Computed values

| formula | symmetry | case | theory | remark | result | experiment |
|---|---|---|---|---|---|---|
| SrCaTe2 | P4/mmm | - | HSEsol | - | calculated bandgap 2.24 eV | - |
| lithium fluoride | Fm-3m, #225 | at a pressure of 3 GPa | WC | - | atomic volume 8.0 Å^3/atom | LiF (Fm-3m) at ambient pressure: volume = 8.17 Å³/atom (diffraction) |
| Ga3Pt2 | P-3m1, #164 | - | DFT-LDA | - | calculated bandgap 0.00 eV | - |
| MoTiC | I-4m2, #119 | - | DFT (PBEsol) | - | resistivity ρ at 300 K 42.3 micro-ohm cm | - |
| WZrC | P3m1, #156 | - | PET-OMat-S (machine-learned potential) | without LO-TO splitting | ω_max(Γ) 610 cm^-1 | - |
| BP | P-6m2 | - | rev-vdW-DF2 | - | electron effective mass 0.34 mₑ | BP (zincblende, F-43m): electron mass = 0.67 m_e (300 K) |
| GaBAsSb | R3m, #160 | - | DFT-LDA | - | enthalpy of formation 0.06 eV/atom | - |
| w-boron nitride | P63mc, #186 | at a pressure of 16 GPa | DFT (PBEsol) | - | ΔV/V -3.783 % | - |
| ordered CaTe0.75S0.25 | Pm-3m, #221 | - | DFT (PBEsol) | - | orientationally averaged effective hole mass (harmonic average) 0.320 mₑ; G_Hill 27.78 GPa; isotropic Young's modulus in the Voigt–Reuss–Hill (VRH) scheme 68.77 GPa; highest Γ-point phonon frequency of the simulation cell 203.9 cm^-1; mixing enthalpy with respect to Fm-3m CaS and Fm-3m CaTe 78.59 meV per atom; Hill-averaged Poisson ratio 0.238 | - |
| Zr2HfC2N | P3m1, #156 | - | DFT-LDA | - | enthalpy of formation -1.41 eV/atom | - |
| B2 ruthenium monoaluminide | Pm-3m, #221 | +1.6% [110] uniaxial strain | PW91 | - | electronic density of states near the Fermi level (within about 0.2 eV) 0.780 states/eV per atom; ⟨vF⟩ 5.603 10⁵ m/s | - |
| L10 CuAu | P4/mmm, #123 | at a pressure of 9 GPa | PET-OMAD-S (machine-learned potential) | - | atomic volume 13.5 Å^3/atom | CuAu (P4/mmm) at ambient pressure: volume = 14.39 Å³/atom (diffraction) |
| AlAgTi2 | P3m1, #156 | - | r2SCAN meta-GGA | - | atomic volume 16.8 Å^3/atom | - |
| layered hexagonal MoMgN2 | - | at a pressure of 4 GPa | DFT (PBEsol) | without LO-TO splitting | ω_max(Γ) 795 cm^-1 | - |
| Bi2Mg2Ca | P-3m1, #164 | - | DFT (PBEsol) | - | electron effective mass 0.04 mₑ | - |
| Ca3SiN | Pm-3m, #221 | - | DFT (PBEsol) | - | conduction-electron mean free path at room temperature 3.723 nm | - |